{"compound": "HfTa2Nb2W12Os2", "space_group": "C2/m, No. 12", "method": "r²SCAN", "ρ_calc [g/cm3]": 17.75, "E_compound − E_competing phases [meV atom⁻¹]": 16, "energy of cohesion [eV/atom]": 7.91, "density of states at the Fermi energy [per eV per atom]": 0.31}
{"compound": "Al2SiSe", "space_group": "Pna21, No. 33", "method": "HSE06", "theoretical band gap [eV]": 1.95}
{"compound": "SiCl2", "space_group": "Pnma, No. 62", "method": "DD-r2SCANH", "smallest vertical gap relative to the band gap Eg, both from DD-r2SCANH [eV]": 0.09}
{"compound": "SrO2", "space_group": "Pna21", "method": "r²SCAN", "V/N [Å³/atom]": 14.7, "experimental value": "SrO2 (I4/mmm): volume = 13.76 Å³/atom (diffraction)"}
{"compound": "HgZnTe2", "space_group": "I-42d, No. 122", "system": "(102) surface, slab: large", "method": "the study of adsorption in HSE06+D4 (starting from r2SCAN+rVV10's structures)", "CO adsorption energy (HSE06+D4) [eV]": -0.33}
{"compound": "Ti2PtAuBN", "space_group": "P-3m1, No. 164", "system": "(0001) surface", "method": "r²SCAN", "surface formation energy [J m⁻²]": 0.86}
{"compound": "Hf5Ga2C3", "space_group": "R-3m", "method": "r²SCAN", "equilibrium crystal shape (ECS) elongation": 1.13, "equilibrium crystal shape (ECS) flatness": 1, "fraction of the Wulff shape covered by the predominant {hkl} family [%]": 42, "Wulff-averaged surface energy [J m⁻²]": 2.13, "E_form (5 nm NP) [eV/atom]": -0.637, "equilibrium crystal shape (ECS) sphericity Ψ": 0.91}
{"compound": "LiCu3", "space_group": "I4/mmm, No. 139", "system": "(100) surface", "method": "r²SCAN", "surface formation energy [J m⁻²]": 1.29}
{"compound": "CsCu7", "space_group": "P-3m1", "method": "r2SCAN+rVV10", "V/N [Å³/atom]": 22.4}
{"compound": "Hf5Pt2Cu3In3Sn2", "space_group": "P63mc, No. 186", "method": "r2SCAN+rVV10", "bulk modulus K [GPa]": 125}
{"compound": "Zn2Al3Sb3Te2", "space_group": "C2", "method": "r²SCAN", "magnetic moment per atom [Bohr magnetons per atom]": 0.00}
{"compound": "2H-MoSe2", "method": "r2SCAN+rVV10", "magnetic moment per atom [Bohr magnetons per atom]": 0.00}
{"compound": "CeSi2", "space_group": "I41/amd, No. 141", "method": "r²SCAN", "remark": "the magnetic order is undecided", "magnetic moment per atom [Bohr magnetons per atom]": 0.30}
{"compound": "KY2ThSb2Te2", "space_group": "P63/mmc, No. 194", "method": "r2SCAN+rVV10", "bulk modulus K [GPa]": 47}
{"compound": "L12 Pt3Sn", "space_group": "Pm-3m", "method": "r²SCAN", "ρ_calc [g/cm3]": 17.92, "E_compound − E_competing phases [meV atom⁻¹]": -48, "energy of cohesion [eV/atom]": 5.47, "density of states at the Fermi energy [per eV per atom]": 0.30}
{"compound": "La2Tm3Ru2", "space_group": "C2/c, No. 15", "method": "r²SCAN", "ΔEf [eV/atom]": -0.39}